Computed values

Task: estimate the GGA-PBE result for SnGe2SeTe2 (P3m1, trigonal).
Answer: lattice constant a 4.231 Å and lattice constant c 10.91 Å

Q: What does GGA-PBEsol give for the (111) facet of cubic BaCl2 (Fm-3m, cubic) (film 4.3 angstroms in thickness)?
A: The electron affinity is 1.82 eV.

Q: What does rev-vdW-DF2 give for a sheet of alpha-GeSe (Pnma) (3 layers) (remark: doubtful)?
A: The cleavage energy is 0.46 J/m2.

Task: estimate the GGA-PBE result for the (010) facet of MoGeSi (Cmmm, orthorhombic) (film 16.2 angstroms in thickness).
Answer: density of states within about 0.2 eV of the Fermi level 0.325 states/eV per atom

Q: What does MACE-MPA-0 (machine-learned potential) give for Ti3Co3Si2Ge (P-6)?
A: The bulk modulus is 186 GPa.

Task: estimate the DFT-LDA result for the (110) surface of CoNiAl2 (P4/mmm) (6.1 Å film).
Answer: density of states within about 0.2 eV of the Fermi level 0.626 states/eV per atom and largest spin moment on one atom 0.002 μB

Q: What does GFN1-xTB (tight binding) give for ordered Sn0.5Si2.5C (Amm2, orthorhombic)?
A: The shear modulus (Hill average) is 37.83 GPa, the Young's modulus (Hill average) is 102.2 GPa, the highest zone-centre vibration of the computed cell is 660.0 cm⁻¹, the Poisson's ratio (Hill average) is 0.351, the longitudinal speed of sound in a polycrystal is 6.819 km/s and the transverse speed of sound in a polycrystal is 3.263 km/s.

Task: estimate the DFT-LDA result for HfZrTi2O8 (C222, orthorhombic) (remark: doubtful: it includes the strain energy of another functional's geometry).
Answer: energy of mixing from ZrTiO4 and HfTiO4 in the I-4m2 structure 0.746 meV/atom

Q: What does revPBE+D3(BJ) give for the (10-10) facet of wurtzite GaAs (film 3.4 angstroms in thickness) (remark: doubtful: it includes the strain energy of another functional's geometry)?
A: The surface energy is 0.73 J/m2.
In experiments on GaAs (F-43m), the surface energy is 0.87 J/m² ((110) face, fracture energy, fracture experiments).

Q: What does GGA-PBE give for the (010) facet of TiPtSi2 (Pmc21, orthorhombic) (film 9.4 angstroms in thickness)?
A: The work function is 4.76 eV.

Task: estimate the WC result for a neutral Ru-on-Si antisite in Ru4Ge3Si (R3) (32-atom cell, from the pure elements) (remark: doubtful: it includes the strain energy of another functional's geometry).
Answer: formation energy 2.84 eV

Q: What does GGA-PBEsol give for a (100) film of NbSiAs (about 10 Å thick)?
A: The calculated band gap is 0.00 eV.

Task: estimate the GGA-PBEsol result for the (11-20) facet of TlIn2P3 (P3m1, trigonal) (film 6.3 angstroms in thickness).
Answer: ionization potential 5.13 eV

Q: What does GGA-PBE give for the (100) facet of Hf2Si (I4/mcm, tetragonal) (film 9.7 angstroms in thickness) (remark: doubtful: it includes the strain energy of another functional's geometry)?
A: The surface energy is 2.64 J/m2.

Q: What does GGA-PBEsol give for Al3P2Sb (Imm2, orthorhombic)?
A: The volume is 23.0 Å³/atom.

Task: estimate the GGA-PBEsol result for the (010) surface of ZrGeSi (Fdd2) (9.1 Å film).
Answer: density of states within about 0.2 eV of the Fermi level 0.591 states/eV per atom

Task: estimate the PBE+D3(BJ) result for neutral phosphorus on the arsenic site (site 1 of 2) in In3PAs2 (P3m1, trigonal) (relative to the pure elements, supercell of 24 atoms) (remark: doubtful: it includes the strain energy of another functional's geometry).
Answer: formation energy 0.05 eV

Q: What does DFT-LDA give for the (010) surface of Ta3CN2 (Amm2) (4.6 Å film) (remark: doubtful: it includes the strain energy of another functional's geometry)?
A: The surface energy is 3.88 J/m2.

Task: estimate the GGA-PBEsol result for TaNbC (P3m1, trigonal).
Answer: lattice constant a 3.103 Å and lattice constant c 4.935 Å

Q: What does GGA-PBE give for a (010) film of NiCu2 (about 7 Å thick, with Ag for the outermost Cu)?
A: The magnetic moment is 0.04 μB/atom.

Q: What does PBE+D3(BJ) give for a nanosheet of WMo2SnTe8 (Pm, monoclinic) (thickness 1 layer)?
A: The formation energy is 0.00 eV/atom.

Task: estimate the PBE+D3 result for a nanosheet of InTe (P63/mmc, hexagonal) (layer count 3).
Answer: calculated smallest direct gap 0.823 eV
When InTe (P63/mmc) is measured, the band gap is 1.8 eV (film, 2 layers, scanning tunnelling spectroscopy).

Task: estimate the MACE-MPA-0 (machine-learned potential) result for the (010) facet of Al3NPAs (Imm2, orthorhombic) (film 7.4 angstroms in thickness).
Answer: surface energy 0.66 J/m2

Task: estimate the GGA-PBE result for ordered W0.5Mo0.5Se2 (Pmmn, orthorhombic) (remark: doubtful: it includes the strain energy of another functional's geometry).
Answer: formation energy -0.58 eV/atom

Q: What does GGA-PBEsol give for a substitutional hafnium impurity at the molybdenum site (site 2 of 3) in Ti3Mo3C4Si2 (P3m1, trigonal) (dopant: Hf, 11.1%)?
A: The density of states within about 0.4 eV of the Fermi level is 0.467 states/eV per atom.

Q: What does r2SCAN meta-GGA give for the (11-20) facet of LiMoC2 (R-3m, rhombohedral) (film 7.7 angstroms in thickness)?
A: The mean distance to the nearest neighbour is 1.945 Å, the distance between the film's outermost nuclei is 6.776 Å and the shortest distance between two atoms is 1.307 Å.

Q: What does vdW-DF2 give for the (010) facet of ordered Sn0.5Ge0.5S (Cm, monoclinic) (film 5.9 angstroms in thickness) (remark: doubtful: it includes the strain energy of another functional's geometry)?
A: The surface energy is 0.40 J/m2.

Q: What does HSE06@PBE give for the (11-20) facet of Cs2PdC2 (P-3m1, trigonal) (film 5.7 angstroms in thickness)?
A: The electron affinity is 0.68 eV.

Task: estimate the PBE+D3(BJ) result for the neutral indium vacancy in InGaAl2O6 (R3, rhombohedral) (relative to the pure elements, supercell of 40 atoms) (remark: doubtful: it includes the strain energy of another functional's geometry).
Answer: formation energy 7.48 eV

Task: estimate the GGA-PBEsol result for ordered TiSi0.5Ge0.5 (P-6m2, hexagonal).
Answer: formation energy -0.44 eV/atom

Q: What does GGA-PBE give for neutral hydrogen at an interstitial site in AlCu (P4/mmm, tetragonal) (simulation box of 32 atoms)?
A: The density of states within about 0.4 eV of the Fermi level is 0.312 states/eV per atom.

Task: estimate the LAK result for a substitutional zirconium impurity at the titanium site in rock-salt TiN (dopant: Zr, 6.25%).
Answer: density of states within about 0.4 eV of the Fermi level 0.375 states/eV per atom